Simulation summary

DFT (r2SCAN) run on MgB in Cmcm, (150) surface finished: work function = 3.7 eV
band alignment in G0W0 (on r²SCAN's bands) run on (20-1)-oriented monoclinic Ba(BrO3)2·H2O surface in C2/c (remark: about 0.3 eV less on a face of like energy) finished: ionisation energy by G0W0 at the most stable face = 9.27 eV, electron affinity by G0W0 at the most stable face = 1.69 eV
DFT (r2SCAN) run on rhombohedral PbPr3Pt8 in R3m (remark: 4f moments left out) finished: net magnetic moment = 0.0 μB/atom
r²SCAN+U run on (11-3)-oriented double perovskite MnNiO6Sc2 surface finished: surface energy = 1.6 J/m2
DFT-PBEsol run on Na2CuAs in Cmcm finished: shear modulus = 20 GPa, Young's modulus = 50 GPa
r²SCAN+rVV10 run on monoclinic CuPrS2 in P21/c finished: hole mass in the heaviest direction = 1.62 mₑ, holes' distance to the next band at their edge = 0.08 eV, holes' least distance to the next band, among the states near their edge = 0.00 eV, distance from the holes' edge to the other spin's = 0.00 eV
DFT-PBEsol run on cubic Hf3MgN4 in Pm-3m finished: bulk modulus = 259 GPa
r²SCAN+U run on orthorhombic Ba7CoCu24O32 in Fmm2 finished: calculated band gap = 1.2 eV
r²SCAN's bands and phonons, by Fröhlich's formula run on orthorhombic O4PbZr in Cmmm finished: Fröhlich coupling α of the more strongly coupled carrier, with r2SCAN's phonons = 2.9
a learned potential, on slabs that it relaxed and DFT didn't run on orthorhombic Sb2Sc7Te2 in Imm2 finished: mean surface energy of the equilibrium shape, from slabs that a learned potential relaxed and DFT didn't = 1.06 J/m², share of the equilibrium shape on its main form of face, from slabs that a learned potential relaxed and DFT didn't = 22 %, flatness of the equilibrium shape, from slabs that a learned potential relaxed and DFT didn't = 1.089, elongation of the equilibrium shape, from slabs that a learned potential relaxed and DFT didn't = 1.06, sphericity of the equilibrium shape, from slabs that a learned potential relaxed and DFT didn't = 0.96
DFT (r2SCAN) run on MgZn7O8 in P3m1 finished: volume = 12 Å³/atom
DFT (r2SCAN) run on monoclinic Ir3Ni7 in C2/m finished: volume = 12 Å³/atom
an optimally tuned hybrid (PBE-based, with a spin-orbit correction) run on sulvanite Cu3S4V in P-43m finished: calculated excess of the least direct gap over the band gap, by the optimally tuned hybrid = 0.37 eV
DFT (r2SCAN) run on monoclinic Ag8In8OTe15 in C2 finished: formation energy = -0.4 eV/atom
DFT (r2SCAN) run on monoclinic Co7Fe3 in C2/m, dilute solid solution of niobium finished: heat of solution of Nb = 0.58 eV, heat of solution of Nb at saturation = 0.84 eV, change of volume by one atom of Nb = 6.6 Å³
DFT (r2SCAN) run on Na2BeSiO4 in P21/c finished: shear modulus = 56 GPa, Young's modulus = 140 GPa
DFT (r2SCAN) run on cubic N64SbTa63 in Fm-3m finished: net magnetic moment = 0.0 μB/atom
DFT (r2SCAN) run on (001)-oriented tetragonal dimolybdenum nitride surface finished: adsorption energy of H by r2SCAN = -0.42 eV, adsorption energy of OH by r2SCAN = -0.988 eV, adsorption energy of H less that of OH by r2SCAN = 0.56 eV
r²SCAN+rVV10 run on Ga5As3Te3 in Pmm2, (010) surface finished: surface energy = 0.6 J/m2
DFT (r2SCAN) run on triclinic Lu12O28Ta3W in P1 (remark: the magnetic order is undecided) finished: net magnetic moment = 0.0 μB/atom
r²SCAN+U run on monoclinic cupric oxide in C2/c finished: bulk modulus = 112 GPa
DFT (r2SCAN) run on (110)-oriented cubic InNbO3 surface in Fd-3m (remark: perhaps lowered by a distortion) finished: surface energy = 0.7 J/m2
r²SCAN+rVV10 run on tetragonal AgAl3As2Te2 in P-4m2 finished: formation energy = -0.5 eV/atom
DFT-PBEsol run on orthorhombic nickel monosilicide in Pnma finished: volume = 12 Å³/atom; vs experiment: volume = 12.09 Å³/atom (diffraction)